DFT results

formula, symmetry, case, method, remark, result, experiment
YbGeP2, P3m1, -, DFT-PBEsol, doubtful: the cell's symmetry or starting geometry may have kept it from a lower structure, D(E) averaged from about 0.2 eV below to about 0.2 eV above EF 0.389 states/eV per atom; average Fermi velocity 2.989 10⁵ m/s, -
Hf3PtSi4, Pm, -, MACE-MPA-0 (machine-learned potential), -, mean atomic volume 16.8 Å3/atom, -
CdCu3SnSiO8, R3m, -, DFT-PBEsol, -, frequency of the lowest Γ-point optical mode (negative values denote imaginary frequencies) 72.02 cm⁻¹, -
LaNi2As2, P4/nmm, -, DFT-PBE, -, D(E) averaged from about 0.2 eV below to about 0.2 eV above EF 0.439 states/eV per atom, -
Ti2NbN3, P-3m1, -1.5% (0001) biaxial strain, DFT-PBE, doubtful, E_strained − E_unstrained 7.398 meV/atom, -
D022 TiAl3, I4/mmm, -, MACE-MPA-0 (machine-learned potential), -, bulk modulus K 127 GPa, bulk modulus = 97 GPa (ultrasonic pulse echo)
Y2Sc3N5, R-3m, "biaxially strained by +1% in the (0001) plane, cell otherwise fixed", PET-OMat-S+D3(BJ) (machine-learned potential), -, E_strained − E_unstrained 3.431 meV/atom; mean in-plane stress σ∥ (positive = tensile) 4.347 GPa, -
Nb4VSi, P4/mcc, -, DFT-PBEsol, -, calculated band gap 0.00 eV, -
LaSb5O12, R-3m, -2.4% (0001) biaxial strain, DFT-PBEsol, -, cell length a 7.145 Å; lattice parameter c 16.79 Å; calculated density 6.309 g/cm³; average nearest-neighbour interatomic distance 2.011 Å; shortest center-to-vertex distance in the O coordination polyhedron 1.967 Å; distance from oxygen to the furthest atom in its first coordination sphere 2.002 Å, "unstrained LaSb5O12 (R-3m): a = 7.271, c = 16.467 Å (single crystal, 295 K, single-crystal XRD)"
high quartz (SiO2), -, "biaxially strained by +2% in the (0001) plane, cell otherwise fixed", DFT-PBEsol, -, E_strained − E_unstrained 9.424 meV/atom; mean in-plane stress σ∥ (positive = tensile) 5.433 GPa, -
BaSrZrRuO6, Pmmm, -, DFT-PBEsol, -, calculated band gap 0.00 eV, -
anti-CdI2-type Ti2O, -, -4.5% (0001) biaxial strain, DFT-PBE, -, D(E) averaged from about 0.2 eV below to about 0.2 eV above EF 0.407 states/eV per atom; average Fermi velocity 3.534 10⁵ m/s; E_strained − E_unstrained 59.05 meV/atom; mean in-plane stress σ∥ (positive = tensile) -18.13 GPa, -